r²SCAN+rVV10 run on Li3CaAlTe2Se2 (space group Pnma) finished: cell volume per atom = 25.8 Å³/atom
r²SCAN+rVV10 run on KHgSbSe3 (space group P21/c) finished: cell volume per atom = 29.6 Å³/atom
r²SCAN run on orthorhombic BiBrCaO₂ (space group Cmcm) finished: cell volume per atom = 19.9 Å³/atom
PBEsol run on hexagonal Cu₆SnZn (space group P6̄m2) finished: cell volume per atom = 12.8 Å³/atom
r²SCAN+rVV10 run on NaBa2IO6 (space group Fm-3m) finished: cell volume per atom = 14.3 Å³/atom
r²SCAN run on orthorhombic B₂O₆RbV (space group Pmn2₁) finished: cell volume per atom = 13.3 Å³/atom
r²SCAN run on Tl2SnF6 (space group P-3m1) finished: cell volume per atom = 16.9 Å³/atom
r²SCAN+rVV10 run on LaYbBiTe (space group F-43m) finished: cell volume per atom = 33.3 Å³/atom
r²SCAN+rVV10 run on trigonal Hf₂Te₄Tl (space group P3̄m1) finished: cell volume per atom = 30.4 Å³/atom
r²SCAN+rVV10 run on trigonal Pd₂Se₃Tl (space group P3̄m1) finished: cell volume per atom = 22.5 Å³/atom
LDA run on beta-molybdenum disilicide finished: cell volume per atom = 13.0 Å³/atom; vs observed: MoSi2 (I4/mmm): volume 13.42 Å³/atom (diffraction)
r²SCAN run on rhombohedral CuHgNb₂S₄ (space group R3m) finished: cell volume per atom = 19.4 Å³/atom
r²SCAN+U run on cubic CuFeO₆Sr₂ (space group Fm3̄m) finished: cell volume per atom = 11.3 Å³/atom
r²SCAN run on tetragonal Gd₃PbPt₂Y₂ (space group I4̄2m) finished: cell volume per atom = 26.7 Å³/atom
r²SCAN run on Tl2Sr3Pb2F12 (space group Cm) finished: cell volume per atom = 18.7 Å³/atom
r²SCAN+rVV10 run on Y3Co2 (space group Pnnm) finished: cell volume per atom = 22.8 Å³/atom; vs observed: volume 22.86 Å³/atom (diffraction)
r²SCAN+rVV10 run on SnTa2O7 (space group I-4m2) finished: cell volume per atom = 13.7 Å³/atom; vs observed: SnTa2O7 (C2/c): volume 11.56 Å³/atom (diffraction)
r²SCAN run on zircon-type cerium(IV) silicate finished: cell volume per atom = 12.7 Å³/atom; vs observed: volume 12.49 Å³/atom (diffraction)
r²SCAN run on Zr2HgBi2N (space group P-3m1) finished: cell volume per atom = 23.5 Å³/atom
r²SCAN run on tetragonal AsPmRh (space group I4₁md) finished: cell volume per atom = 20.8 Å³/atom
r²SCAN run on tetragonal RhSi₃Tb (space group I4mm) finished: cell volume per atom = 16.9 Å³/atom
r²SCAN run on rhombohedral Al₂Ir₂O₇Zn (space group R3m) finished: cell volume per atom = 10.3 Å³/atom
r²SCAN run on Au2TlP2 (space group Cmcm) finished: cell volume per atom = 21.3 Å³/atom
r²SCAN run on orthorhombic Na₃VO₄ (sodium orthovanadate) (space group Pmn2₁) finished: cell volume per atom = 14.7 Å³/atom
r²SCAN run on tetragonal InRh₂Zr₂ (space group P4/mbm) finished: cell volume per atom = 18.7 Å³/atom
r²SCAN+rVV10 run on Ga3AlAs4 (space group P63mc) finished: cell volume per atom = 22.6 Å³/atom
r²SCAN+rVV10 run on rhombohedral Pt₇Rh₂Te₈ (space group R3m) finished: cell volume per atom = 22.0 Å³/atom
HSE06 run on hexagonal GaInO₃ (space group P6₃/mmc) finished: cell volume per atom = 11.5 Å³/atom; vs observed: volume 11.42 Å³/atom (diffraction)
PBEsol run on triclinic Zn₃(PO₄)₂ (zinc phosphate) (space group P1̄) finished: cell volume per atom = 11.1 Å³/atom; vs observed: Zn3(PO4)2 (C2/c): volume 12.80 Å³/atom (diffraction)
r²SCAN run on CaAl4 (space group I4/mmm) finished: cell volume per atom = 21.0 Å³/atom
r²SCAN+rVV10 run on rhombohedral Br₆HfSn (space group R3̄) finished: cell volume per atom = 31.3 Å³/atom
r²SCAN run on hexagonal AuBa₃H₅ (space group P6̄m2) finished: cell volume per atom = 20.2 Å³/atom